Q: What does PBE give for Ta5Si3C Nowotny phase?
A: The V/N is 14.7 Å^3/atom.

Task: estimate the r2SCAN result for Y3NiPd2Al3 [P-62m].
Answer: density 5.94 g/cm3, decomposition energy (negative if stable) -7 meV atom⁻¹, E_coh 4.82 eV/atom and density of states at the Fermi energy 0.64 per eV per atom

Q: What does PBE0 give for Mg2HfTiO6 [R3]?
A: The electronic band gap at the PBE0 level is 6.31 eV.

Q: What does the Bethe-Salpeter equation (on r²SCAN's bands) give for CsTlF3 [C2/m] (gap: HSE06)?
A: The S_1 exciton binding energy (BSE) is 0.995 eV and the ΔE_ST is 508.3 meV.

Q: What does r²SCAN+U give for Rb2NiPdF6 [Fm-3m]?
A: The density is 5.10 g/cm3 and the decomposition energy (negative if stable) is -6 meV atom⁻¹.

Task: estimate the PBE result for Ta2Si [I4/mcm].
Answer: V/N 16.2 Å^3/atom

Task: estimate the optB86b-vdW result for CdSb4Te7 [P-3m1].
Answer: formation energy -0.15 eV/atom

Task: estimate the r2SCAN result for LiNdMnGe2 [I-4m2] (remark: 4f moments left out).
Answer: largest atomic magnetic moment 3.78 μ_B, μ_0M_s 0.47 T, magnitude of the spin polarisation of the Fermi-level density of states 46 % and energy change from FM to the most stable non-FM ordering 45 meV per magnetic atom

Q: What does an optimally tuned hybrid (PBE-based) give for Pb3TiO5 [P1]?
A: The optimally tuned α_SR is 17.7 % and the mean-square spread of the Wannier orbital chosen for optimal tuning is 3.56 Å².

Q: What does r2SCAN give for ErIr2In [Fm-3m]?
A: The density is 15.55 g/cm3, the decomposition energy (negative if stable) is 93 meV atom⁻¹ and the density of states at the Fermi energy is 0.10 per eV per atom.

Q: What does PBE give for antiperovskite Nd3TlN (remark: 4f levels left out)?
A: The calculated energy band gap is 0.00 eV.

Q: What does PBE give for PbHfO3 [Imma]?
A: The formation energy is -2.50 eV/atom.

Task: estimate the r²SCAN+U result for LiSbSiO4 [P1].
Answer: net magnetization 0.00 Bohr magnetons per atom

Q: What does r²SCAN+U give for Mn3O5 [P2/c]?
A: The density is 5.00 g/cm3.

Task: estimate the r2SCAN result for NiB [Cmcm] (no spin).
Answer: formation energy -0.24 eV/atom
Experimentally, NiB (orthorhombic, Cmcm) has a formation enthalpy of -46.4 kJ/mol, or -0.24 eV/atom (298 K).

Q: What does r²SCAN+U+rVV10 give for ZnFeScO4 [R3m]?
A: The net magnetization is 0.00 Bohr magnetons per atom.

Q: What does r2SCAN give for γ-MnO(OH) [P2_1/c]?
A: The V/N is 8.4 Å^3/atom.
Measurements on MnO(OH) (P21/c) find a volume of 8.45 Å³/atom (diffraction).

Q: What does r2SCAN give for Sr2TaMoO6 [P4/mbm]?
A: The V/N is 13.0 Å^3/atom.

Task: estimate the PBE result for Cs2SnGeBi2 [P3m1].
Answer: net magnetization 0.00 Bohr magnetons per atom

Q: What does HSE06 give for Cs2Au3As2 [P-3m1]?
A: The calculated energy band gap is 1.22 eV.

Q: What does r²SCAN+rVV10 give for K2Mg2W2O9 [P321]?
A: The density is 5.31 g/cm3, the decomposition energy (negative if stable) is 23 meV atom⁻¹ and the E_coh is 5.77 eV/atom.

Task: estimate the HSE06 result for CaBeH4 [I41/amd].
Answer: calculated energy band gap 4.99 eV

Task: estimate the r2SCAN result for YAuAl [Pnma].
Answer: net magnetization 0.00 Bohr magnetons per atom

Task: estimate the r2SCAN result for RbBiO3 [R-3].
Answer: V/N 18.4 Å^3/atom